Benchmark for C8H10O3 (P21)

Volume: calculated: r2SCAN+rVV10 8.5 Å³/atom | measured: 9.18 Å³/atom (200 K, diffraction)